Simulation summary

PBE+U predicts that NaV2Cr3O8 in Cm has a maximum spin magnetic moment on a single atom of 2.940 Bohr magnetons.

PBEsol predicts that Rb3FeF6 in I4/mmm has a maximum spin magnetic moment on a single atom of 4.149 Bohr magnetons.

PBE predicts that orthorhombic Al₄CrLa in Pmma has a maximum spin magnetic moment on a single atom of 2.140 Bohr magnetons.

mBJ gives MnO2 in P42nm a maximum spin magnetic moment on a single atom of 2.528 Bohr magnetons. When MnO2 (rutile, P42/mnm) is measured, the ordered moment is 2.34 μB (for Mn, neutron scattering).

mBJ predicts that MnPbO4 in Cmmm (on the lattice of MnSnO4) has a maximum spin magnetic moment on a single atom of 2.588 Bohr magnetons.

PBE+U gives orthorhombic FeLiO₄S in Cmcm a maximum spin magnetic moment on a single atom of 2.920 Bohr magnetons.

PBE predicts that rhombohedral Cr₂Se₃ (+2.4% (0001) biaxial strain, out-of-plane dimension fixed) has a maximum spin magnetic moment on a single atom of 2.913 Bohr magnetons, a strain energy per atom of 9.013 meV per atom and an average of the two in-plane principal stresses (tension taken as positive) of 3.153 GPa. Measurements on unstrained Cr2Se3 (R-3) find an ordered moment of 2.6 μB (for Cr, 6.5 K, quoted from the magnetic structure study of Adachi et al.).

r2SCAN predicts that cubic GeNi₄O₈Sn in F-43m has a maximum spin magnetic moment on a single atom of 1.670 Bohr magnetons.

PBE+U gives monoclinic HfO₈TiV₂ in Pm a maximum spin magnetic moment on a single atom of 0.734 Bohr magnetons.

PBE+U gives CdZnMnO4 in P4122 a maximum spin magnetic moment on a single atom of 3.200 Bohr magnetons.

PBE+U predicts that orthorhombic Eu₇Li₈Sn₁₀ in Cmmm has a maximum spin magnetic moment on a single atom of 6.750 Bohr magnetons.

PBE+U gives CaFe2Nb2O9 in Cmc21 a maximum spin magnetic moment on a single atom of 4.220 Bohr magnetons.

HSE06 predicts that SrPbCrNbO6 in F-43m (-2.25% biaxial strain in the (001) plane) has a maximum spin magnetic moment on a single atom of 2.808 Bohr magnetons.

PBE predicts that monoclinic NbO₈Ti₃ in C2/m (ε_[100] = -2.4%, uniaxial) has a maximum spin magnetic moment on a single atom of 0.116 Bohr magnetons, a strain energy per atom of 2.669 meV per atom and a tension-positive uniaxial stress of -3.175 GPa.

PBE+U gives orthorhombic CrF₇LiNa₂ in Ima2 a maximum spin magnetic moment on a single atom of 2.020 Bohr magnetons.

PBE predicts that cubic As₈Ni₇RhRu₈ in Fm-3m has a maximum spin magnetic moment on a single atom of 0.340 Bohr magnetons.

PBEsol predicts that tetragonal BaBi₂Mn₂ in I4/mmm (biaxially strained by +3.6% in the (100) plane) has a maximum spin magnetic moment on a single atom of 3.766 Bohr magnetons, a strain energy per atom of 15.68 meV per atom and an average of the two in-plane principal stresses (tension taken as positive) of 2.573 GPa. Experiment gives unstrained BaBi2Mn2 (ThCr2Si2-type, I4/mmm) an ordered moment of 3.83 μB (single crystal, for Mn, 4 K, single-crystal neutron diffraction).

HSE06 predicts that a 2D slab of Mn₂SbSe₅V has a maximum spin magnetic moment on a single atom of 4.487 Bohr magnetons.

mBJ predicts that rhombohedral Mn₂O₆TiZr in R3 has a maximum spin magnetic moment on a single atom of 4.580 Bohr magnetons.

PBEsol+U gives orthorhombic CoLi₂S₄Sn in Fmm2 a maximum spin magnetic moment on a single atom of 2.338 Bohr magnetons.

HSEsol gives monoclinic Cd₂MnS₄Zn in Cm a maximum spin magnetic moment on a single atom of 4.480 Bohr magnetons.

r2SCAN gives triclinic Fe₃Ge₅O₁₄Rb₂ in P-1 a maximum spin magnetic moment on a single atom of 3.690 Bohr magnetons.

PBE+U gives Eu3Mg3Sb4 in I-43d a maximum spin magnetic moment on a single atom of 6.760 Bohr magnetons.

r2SCAN gives CsMgFeF6 in Imma a maximum spin magnetic moment on a single atom of 4.280 Bohr magnetons.